Computed values

Crystal, Symmetry, System, Method, Remark, Result, measured
Al3BN2P2, P3m1, -, LAK, -, volume 13.2 Å³ per atom, -
C4H8N10O8, P-1, -, rVV10, -, volume 9.7 Å³ per atom, "volume = 9.79 Å³/atom (296 K, diffraction)"
wollastonite-type CaGeO3, -, +1.6% biaxial strain in the (001) plane, GGA-PBEsol, -, volume 14.7 Å³ per atom, unstrained CaGeO3 (P-1): volume = 14.31 Å³/atom (diffraction)
SiN2O7, P63/m, -, MACE-MPA-0 (machine-learned potential), -, formation energy -0.42 eV per atom, -
CeNi, Cmcm, +1% uniaxial strain along [010], HISS, -, density of states within about 0.2 eV of the Fermi level 0.601 states/eV per atom; mean Fermi velocity 3.213 10⁵ m/s, -
Rh4AuIn3, P4/mmm, -, r2SCAN+rVV10, -, density of states within about 0.2 eV of the Fermi level 0.511 states/eV per atom, -
Ni4Ag3In3, P2/m, -, GGA-PBEsol, -, lowest optical phonon at the zone centre (negative if imaginary) 54.39 cm⁻¹, -
Mg3HgTi4N8, P1, -, r²SCAN, -, mean electron effective mass 1.02 electron masses, -
Zr4Mo2C3, P3m1, on the lattice of Ta4Mo2C3, GGA-PBEsol, -, calculated band gap 0.00 eV, -
Pd2PtCd2O8, C2/m, -, SevenNet-l3i5 (machine-learned potential), -, volume 13.5 Å³ per atom, -
EuPtAl2, R3m, -, HSE12s, -, calculated band gap 0.00 eV, -
Ru5Pt2Si2Ge2, P3m1, -, r²SCAN, -, volume 14.9 Å³ per atom, -
MnIr4Ge6, I-42m, -, GGA-PBEsol, not the ground state, calculated band gap 0.00 eV, -
ZnTa2O6, C2, -, GGA-PBEsol, doubtful, hole mass (harmonic mean over directions) 1.917 m_e, -
MnPtTe, R3m, -, LDA, -, net magnetic moment 0.00 μB per atom, -
cubic SrSnO3, Pm-3m, -, r2SCAN-L, -, volume 13.5 Å³ per atom, SrSnO3 (Pnma): volume = 13.07 Å³/atom (diffraction)